| formula | space group | system | functional | remark | result | measured |
|---|---|---|---|---|---|---|
| CdBrI | - | free-standing 2D crystal, biaxially strained in plane by +0.8% | GGA-PBE | doubtful | E_vac − E_VBM 6.69 eV | - |
| Zn5HgSe2Te4 | P3m1 | - | GGA-PBEsol | - | heat of formation -0.39 eV per atom | - |
| MgCu2SiSe4 | Pmn2_1 | - | LDA | - | CBM effective mass 0.11 m0 | - |
| Ge5C3 | P-43m | - | GGA-PBEsol | - | lowest q = 0 optical phonon frequency ν_opt (minus sign if imaginary) 138.0 cm-1 | - |
| Ba2LaNbO6 | C2/m | biaxially strained by +1.5% in the (010) plane | r²SCAN | - | calculated band gap 3.58 eV | - |
| CrVS4 | P-6m2 | - | vdW-DF-C09 | - | magnetic moment 0.07 μ_B/atom | - |
| MgSnO2 | P4mm | - | GW (G0W0@PBE) | - | calculated band gap 2.49 eV | - |
| Sr2RuSnO6 | I4/m | uniaxial strain ∥ [001]: -0.8% | GGA-PBEsol | - | average lateral strain 0.258 % | - |
| Ag3CuCl2Br2 | R-3m | at 2 GPa | GGA-PBE | - | ΔV/V_0 -4.180 % | - |
| VNbO4 | I-4m2 | - | PET-OMat-S (machine-learned potential) | - | structural energy difference relative to the Pc form 11.89 meV/atom | - |
| HfW3Ge2Si6 | Cm | - | PET-MAD-S 1.6 (machine-learned potential) | - | bulk elastic modulus 171 GPa | - |
| W3Mo | R-3m | +1% biaxial strain in the (0001) plane | optB88-vdW | - | density of states N(E) averaged over approximately E_F ± 0.2 eV 0.517 states/eV per atom; mean carrier speed at the Fermi energy 7.649 10⁵ m/s | - |
| hexagonal NiTe | - | - | r²SCAN | - | density of states N(E) averaged over approximately E_F ± 0.2 eV 0.602 states/eV per atom; mean carrier speed at the Fermi energy 4.868 10⁵ m/s | - |
| TiSn | P-6m2 | - | r²SCAN | - | density of states N(E) averaged over approximately E_F ± 0.4 eV 1.053 states/eV per atom | - |
| Bi3SbS3Te3 | - | free-standing 2D crystal, biaxially strained in plane by -2% | HSE06@PBE | - | calculated minimum direct band gap 1.634 eV | - |
| Ba2YInSe5 | Cmc2_1 | - | HSE06@PBE | - | calculated minimum direct band gap 1.945 eV | band gap 2.31 eV (powder, diffuse reflectance) |
| trigonal SbI3 | - | +1% biaxial strain in (0001), no Poisson relaxation | PBE+D3(BJ) | - | strain energy E_s 0.845 meV/atom; average in-plane stress (tensile positive) 0.324 GPa | - |
| Hf2SnSiO8 | P-1 | +1% biaxial strain in (010), no Poisson relaxation | GGA-PBEsol | - | calculated minimum direct band gap 2.798 eV | - |
| cubic CsSnCl3 | Pm-3m | - | GGA-PBEsol | - | volume 33.7 Å3/atom | volume 33.35 Å³/atom (diffraction) |
| Na3H6TaO7 | R3 | +2.4% biaxial strain in the (0001) plane | PET-MAD-S 1.6+D3(BJ) (machine-learned potential) | - | volume 9.9 Å3/atom | - |
| Ca2In2O5 | Ima2 | +0.5% biaxial strain in the (001) plane | GGA-PBE | - | calculated band gap 0.99 eV | - |
| ZnBi5 | P-62m | external pressure of 6 GPa | optB88-vdW | doubtful | density of states N(E) averaged over approximately E_F ± 0.2 eV 0.519 states/eV per atom | - |
| ZnHfP2 | R3m | - | LAK | - | direction-averaged hole mass m_h (harmonic mean) 0.602 m0 | - |
| rhombohedral Bi | R-3m | at 1.5 GPa | PW91 | - | volume 35.4 Å3/atom | Bi (R-3m) at ambient pressure: volume 35.39 Å³/atom (diffraction) |